{"formula": "LaLu3Te4F4", "sg": "Imm2", "xc": "TASK", "electron effective mass [m_e]": 0.34}
{"formula": "AuCaRbS2", "sg": "Cmme, no. 67", "xc": "DFT-HSE06", "volume [Å³/atom]": 31}
{"formula": "Mg5CaAs4", "sg": "P-3m1, no. 164", "xc": "DFT-HSE06", "calculated band gap [eV]": 1.6}
{"formula": "MoPt2-type Pt2V", "case": "(010) biaxial strain, ε = -1.5%", "xc": "rev-vdW-DF2", "volume [Å³/atom]": 14, "measured": "unstrained Pt2V (Immm): volume 14.39 Å³/atom (diffraction)"}
{"formula": "YLiTe2", "sg": "P-3m1, no. 164", "xc": "PET-OMat-S (machine-learned potential)", "bulk modulus [GPa]": 30}
{"formula": "Hg3SSe2", "sg": "P3m1, no. 156", "xc": "PET-OMat-S (machine-learned potential)", "volume [Å³/atom]": 30}
{"formula": "Ga2AlPd3O6", "sg": "C2/m, no. 12", "xc": "PBEsol+DMFT", "largest lasting moment of a d shell in the paramagnet [μB]": 0.075, "largest instantaneous moment of a d shell [μB]": 0.884, "mass enhancement of the quasiparticles": 1.271}
{"formula": "Sn3Cd3S2Se4", "sg": "P-3m1, no. 164", "xc": "DFT-HSE06", "formation energy [eV/atom]": -0.5}
{"formula": "VBiTe", "sg": "Pmn21", "xc": "DFT-HSE06", "remark": "not the ground state", "magnetic moment [μB/atom]": 1.0}
{"formula": "CuPdRb2F6", "sg": "Fm-3m, no. 225", "case": "keeping the Rb2PdAgF6 lattice", "xc": "BLYP", "magnetic moment [μB/atom]": 0.0}
{"formula": "PbCa2Br6", "sg": "C2/m, no. 12", "xc": "HSE06+D3(BJ)", "remark": "without LO-TO splitting", "highest zone-center phonon [cm-1]": 234}
{"formula": "CoIrGeSi", "sg": "Pmn21, no. 31", "xc": "DFT-r2SCAN", "volume [Å³/atom]": 14}
{"formula": "Pt6CaB2", "sg": "P6/mmm, no. 191", "xc": "SevenNet-0 (machine-learned potential)", "remark": "without LO-TO splitting", "highest zone-center phonon [cm-1]": 565}
{"formula": "GdTeF", "sg": "P4/nmm", "xc": "DFT-r2SCAN", "lowest optical phonon at the zone centre (negative if imaginary) [cm⁻¹]": 68.97}
{"formula": "ordered In0.75Ga0.25Te", "sg": "R3m, no. 160", "xc": "MACE-MPA-0+D3(BJ) (machine-learned potential)", "formation energy [eV/atom]": -0.3}
{"formula": "Ga8P4As3Sb", "sg": "P3m1", "case": "on the lattice of In8P4As3Sb", "xc": "PET-MAD-S 1.6+D3(BJ) (machine-learned potential)", "lowest optical phonon at the zone centre (negative if imaginary) [cm⁻¹]": 30.39}
{"formula": "EuAgSeF", "sg": "P4/nmm", "case": "+1% uniaxial strain along [110]", "xc": "SOGGA", "density of states within about 0.2 eV of the Fermi level [states/eV per atom]": 2.515, "spin polarisation near the Fermi level [%]": 98.61, "largest spin moment on one atom [μB]": 6.586, "energy relative to the unstrained cell [meV/atom]": 0.432, "uniaxial stress, positive in tension [GPa]": 0.818}
{"formula": "Pt2MnMgSr", "sg": "I-4m2, no. 119", "xc": "PET-OMat-S (machine-learned potential)", "remark": "not the ground state", "bulk modulus [GPa]": 79}
{"formula": "SrCaAg2Cl6", "sg": "R3, no. 146", "xc": "DFT-HSE06", "remark": "doubtful", "hole mass (harmonic mean over directions) [m_e]": 1.450}
{"formula": "Ba2SbAsO6", "sg": "Fm-3m, no. 225", "xc": "DFT-HSE06", "remark": "doubtful: two programs disagree under PBEsol", "mean distance to the nearest neighbour [Å]": 2.116, "mean distance from As to its 6 nearest neighbours [Å]": 1.869}
{"formula": "NaRbPH", "sg": "P3m1, no. 156", "xc": "WC", "volume [Å³/atom]": 24}
{"formula": "YLa3O", "sg": "Pm-3m, no. 221", "case": "at 0.5 gigapascals", "xc": "HSE12s", "density of states within about 0.2 eV of the Fermi level [states/eV per atom]": 0.753}
{"formula": "NbHfSc2Ge2", "sg": "P-4m2, no. 115", "xc": "DFT-PBEsol", "formation energy [eV/atom]": -0.7}
{"formula": "SrPb2O2I2", "sg": "C2/m", "case": "+3% biaxial strain in the (001) plane", "xc": "rVV10", "energy relative to the unstrained cell [meV/atom]": 9.535, "mean in-plane stress, positive in tension [GPa]": 1.722}